SnSe₂, isolated sheet / BLYP / conduction band minimum below the vacuum level 5.29 eV
α-quartz GeO₂ (0001) (P3₁21, #152), 5.7 Å thick / PBE0@PBE / conduction band minimum below the vacuum level 5.27 eV
ZnGeCSe (112̄0) (R3m, #160), 7.1 Å thick / GGA-PBE / conduction band minimum below the vacuum level 4.27 eV
orthorhombic GeS (Pnma), sheet, 2 layers / rev-vdW-DF2 / conduction band minimum below the vacuum level 3.68 eV; vs measured: GeS (Pnma): electron affinity 4.11 eV (photoemission ionisation energy minus band gap)
Zn₄S₃Te (112̄0) (P3m1, #156), 3.9 Å thick / RPBE / conduction band minimum below the vacuum level 2.51 eV
α-quartz SiO₂ (0001), 9.1 Å thick / GGA-PBE / conduction band minimum below the vacuum level 4.55 eV; vs measured: SiO2 (phase not stated): electron affinity 0.9 eV
rhombohedral GeSe (112̄0) (R3m, #160), 3.9 Å thick / LDA / conduction band minimum below the vacuum level 4.22 eV; vs measured: GeSe (Pnma): electron affinity 4.27 eV (ionisation energy less the band gap)
ZrNBr (Pmmn, #59), isolated sheet, 1 ML / r²SCAN+D3(BJ) / conduction band minimum below the vacuum level 4.46 eV
KSnAs (101̄0) (P6₃mc, #186), 3.6 Å thick / rev-vdW-DF2 / conduction band minimum below the vacuum level 3.72 eV
InGaAsP (112̄0) (P3m1, #156), 8.3 Å thick / GGA-PBE / conduction band minimum below the vacuum level 3.90 eV
GaAlP₂ (112̄0) (P3m1, #156), 3.8 Å thick / GGA-PBEsol / conduction band minimum below the vacuum level 3.87 eV
MgZnSSe (112̄0) (P3m1, #156), 10.1 Å thick / HSE06@PBE / conduction band minimum below the vacuum level 3.29 eV
GaSb (110), 6.6 Å thick / GGA-PBE / conduction band minimum below the vacuum level 4.46 eV; vs measured: electron affinity 4.06 eV (single crystal, (110) face, photoelectric threshold minus gap)
Ga5P2As3 (Imm2), (100) surface, 5.9 Å film / LDA / conduction band minimum below the vacuum level 4.97 eV
Mo₂SSe₃ (C2/m, #12), isolated sheet, 1 ML / r²SCAN+rVV10 (remark: doubtful) / conduction band minimum below the vacuum level 4.13 eV
WV2MoO10 (P-4), sheet, 1 layer / GGA-PBE / conduction band minimum below the vacuum level 5.46 eV